Computed values

* AlYMg2 in Fm-3m, #225: DFT (PBEsol) bulk elastic modulus 51 GPa
* ZrNiGe4 in P4/mmm, +2% biaxial strain in the (001) plane: MS2 N(E) within ~0.2 eV of E_F 0.426 states/eV per atom
* AgTlRuF6 in F-43m: SOGGA11 (remark: doubtful: it includes the strain energy of another functional's geometry) heat of formation -1.38 eV per atom
* MgMn2Hg2Te5 in Imm2, #44: hybrid DFT (HSE06) net spin moment 1.00 μB/atom
* SnPbCd2Br4I4 in P-1, +2.25% biaxial strain in the (100) plane: hybrid DFT (HSE06) electron effective mass m* 0.37 m0
* Co3Ga in Fm-3m, #225: DFT (r2SCAN) net spin moment 1.25 μB/atom
* Pt4Cu3Al in I4/mmm: DFT (LDA) (remark: doubtful: it includes the strain energy of another functional's geometry) heat of formation -0.42 eV per atom
* Zr2IrCo in R-3m, #166, strained +2.25% in shear between [110] and [001]: hybrid DFT (HSE06) net spin moment 0.00 μB/atom
* ε-InSe in P-6m2: HSE06+D3 calculated direct band gap 1.220 eV; vs measured: band gap 1.31 eV (4 K, near-band-edge photoluminescence peak)
* In2GaAlP4 in R3m, #160, (0001)-plane biaxial strain: +1.6%: LAK directional harmonic mean hole mass ⟨1/m_h*⟩⁻¹ 0.291 m0
* GaAl2P3 in P3m1, #156, under uniaxial strain of -1.6% in the [0001] direction: GW (G0W0 from PBE) calculated direct band gap 2.766 eV
* CaBF5 in Pmn21, #31: DFT (PBEsol) electron effective mass m* 0.71 m0
* TiNb2TaC4 in P2/m: hybrid DFT (HSE06) calculated bandgap energy 0.00 eV
* Sn3Hg3Se2Te4 in C2/m, #12, ordered, space group C2/m, 50% unlike pairs: PET-OMAD-S (machine-learned potential) bulk elastic modulus 45 GPa
* Nb3Cu in P4/nmm, #129: PET-OMat-S (machine-learned potential) (remark: without LO-TO splitting) highest Γ-point phonon frequency 225 cm-1
* MgB2GeN4 in I-42m: DFT (LDA) volume 8.3 Å^3/atom
* PtAs in P63/mmc: r2SCAN+SOC volume 17.8 Å^3/atom
* Sr4CuAuAs2 in P4/mmm, #123, ordered, space group P4/mmm, 67% unlike pairs: SevenNet-l3i5 (machine-learned potential) volume 27.8 Å^3/atom
* Ta2Ru5 in R-3m: DFT (r2SCAN) heat of formation 0.13 eV per atom
* WSCl4 in P-1: HSE06+D3(BJ) onset energy of strong light absorption (abs. coeff. 10/μm) 3.012 eV, reflectance R at λ = 589 nm 17.49 %, real refractive index (589 nm) 2.438, extinction coefficient k at 589 nm 0.000, real refractive index (193 nm) 1.922, extinction coefficient k at 193 nm 0.707
* Cs2LiNF6 in Fm-3m, #225: hybrid DFT (HSE06) (remark: without LO-TO splitting) highest Γ-point phonon frequency 459 cm-1
* SbB4N5 in I-4, #82: PBE0 calculated direct band gap 1.917 eV
* Mn2Rh3Sb in P-3m1: DFT (PBEsol) wavenumber of the lowest-lying optical phonon at the Brillouin zone centre (negative if imaginary) 125.9 cm-1
* LiHg2TlO4 in I-42m, #121: hybrid DFT (HSE06) calculated bandgap energy 0.49 eV